Simulation summary

formula & symmetry & system & functional & remark & result & experimental value \\
\hline
Ru2NaKO6 & C2/c & Ba substituting for K (Ba(K)), 1 of 4 replaced & r²SCAN+D3(BJ) & not the ground state & calculated widest gap near the Fermi level 0.334 eV; calculated gap between filled and empty levels 0.334 eV & - \\
Hf2TiSe6 & - & neutral Hf-on-Ti antisite in a sheet, 36-atom cell & optB86b-vdW & - & calculated widest gap near the Fermi level 0.257 eV; calculated gap between filled and empty levels 0.257 eV & - \\
GaCu4La & F-43m & Au substituting for Cu (Au(Cu)), 1 of 16 replaced & HSE06 & - & calculated widest gap near the Fermi level 0.348 eV; calculated gap between filled and empty levels 0.348 eV & - \\
ZnCdMg4Se6 & P2/m & neutral Cd vacancy (V(Cd)), 48-atom supercell & N12 & - & calculated widest gap near the Fermi level 0.784 eV; calculated gap between filled and empty levels 0.000 eV & - \\
geikielite (magnesium titanium trioxide) & - & - & DD-RSH-CAM & - & calculated widest gap near the Fermi level 6.889 eV; calculated gap between filled and empty levels 6.889 eV & band gap 3.7 eV (298 K) \\
Si3Ge2Sn & Cm & As substituting for Ge (next to 1 Ge, 1 Si and 2 Sn), 1 in 12 & HSE06 & - & calculated widest gap near the Fermi level 0.682 eV; calculated gap between filled and empty levels 0.000 eV & - \\
UB2O6 & - & Zn substituting for B in a sheet, 1 in 6 & PBEsol & - & calculated widest gap near the Fermi level 2.111 eV; calculated gap between filled and empty levels 0.137 eV & - \\
thallium tetrafluoroaluminate & C2/c & neutral F vacancy (V(F)) (1-fold site), 24-atom supercell & HSE06 & - & calculated widest gap near the Fermi level 4.001 eV; calculated gap between filled and empty levels 0.000 eV & - \\
CuAgF6 & P312 & - & PBEsol0 & - & calculated widest gap near the Fermi level 2.961 eV; calculated gap between filled and empty levels 2.961 eV; largest spin moment on one atom 1.242 μB & - \\
ZnCd4SeTe4 & Cm & neutral Te vacancy (V(Te)) (site 2 of 4), 30-atom supercell & DD-r²SCANH & - & calculated widest gap near the Fermi level 2.067 eV; calculated gap between filled and empty levels 2.067 eV & - \\
Mg2SiGeO6 & P1 & - & HSE06@PBE & - & calculated widest gap near the Fermi level 2.502 eV; calculated gap between filled and empty levels 2.502 eV & - \\
cupric molybdate-III & - & H substituting for O (H(O)) (next to 1 Cu and 2 Mo), 6.25% H-doped & r²SCAN0 & not the ground state; doubtful & calculated widest gap near the Fermi level 2.184 eV; calculated gap between filled and empty levels 2.184 eV & - \\
Al2In5As7 & I-4m2 & - & LC-ωPBE & - & calculated widest gap near the Fermi level 5.214 eV; calculated gap between filled and empty levels 5.214 eV & - \\
monoclinic ZrO2 & P21/c & Mg substituting for Zr, 1 in 8 & HSE06 & - & calculated widest gap near the Fermi level 3.157 eV; calculated gap between filled and empty levels 1.894 eV; net spin moment of the cell 2 μB; largest spin moment on one atom 0.816 μB & undoped ZrO2 (P21/c): band gap 5.5 eV \\
AuCsTe2Se & C2/c & - & r²SCAN+rVV10 & - & calculated widest gap near the Fermi level 0.913 eV; calculated gap between filled and empty levels 0.913 eV & - \\
orthorhombic copper metagermanate & - & P substituting for O (P(O)) (3-fold site), 1 of 24 replaced & r²SCAN+D3(BJ)-ATM & not the ground state; doubtful: the moment doesn't fit the electron count, so bands are partly filled on this k-mesh & calculated widest gap near the Fermi level 0.893 eV; calculated gap between filled and empty levels 0.000 eV & undoped CuGeO3 (Pmma): optical gap 3.5 eV (roughly, at an unstated temperature, from the absorption edge) \\
zinc carbodiimide & C2 & Ca substituting for Zn (Ca(Zn)), 1 of 8 replaced & HLE17 & - & calculated widest gap near the Fermi level 4.604 eV; calculated gap between filled and empty levels 4.604 eV & undoped ZnCN2 (I-42d): band gap 4.32 eV (indirect gap) \\
KC2N2I & C2/m & - & B3LYP & - & calculated widest gap near the Fermi level 6.053 eV; calculated gap between filled and empty levels 6.053 eV & - \\
PbCuYS3 & Pnma & Bi substituting for Pb (Bi(Pb)), 1 of 8 replaced & vdW-DF-cx & - & calculated widest gap near the Fermi level 0.813 eV; calculated gap between filled and empty levels 0.000 eV & - \\
AgNCO & P21/m & Br substituting for C (Br(C)), 1 of 8 replaced & PBE0-1/3 & doubtful & calculated widest gap near the Fermi level 2.831 eV & - \\
Cr5CsSe8 & C2/m & neutral Cr vacancy (V(Cr)) (site 3 of 3), 28-atom supercell & HSE06 & doubtful & calculated widest gap near the Fermi level 0.212 eV; calculated gap between filled and empty levels 0.107 eV; net spin moment of the cell 24 μB; largest spin moment on one atom 3.216 μB & - \\
CrAsTe & P213 & neutral Te antisite on the As site (Te(As)), 24-atom supercell & HSE06 & - & calculated widest gap near the Fermi level 0.822 eV; calculated gap between filled and empty levels 0.000 eV; net spin moment of the cell 25 μB; largest spin moment on one atom 3.374 μB & - \\
tellurantimony (diantimony tritelluride) & - & Se substituting for Sb (Se(Sb)), 1 of 14 replaced & HSE06+D3(BJ) & - & calculated widest gap near the Fermi level 0.253 eV; calculated gap between filled and empty levels 0.000 eV & undoped Sb2Te3 (R-3m): band gap 0.3 eV (300 K) \\
R-phase bismuth iron oxide & - & Sb substituting for Fe (Sb(Fe)), 1 of 8 replaced & HSE06 & - & calculated widest gap near the Fermi level 1.298 eV; net spin moment of the cell 3 μB; largest spin moment on one atom 4.140 μB & - \\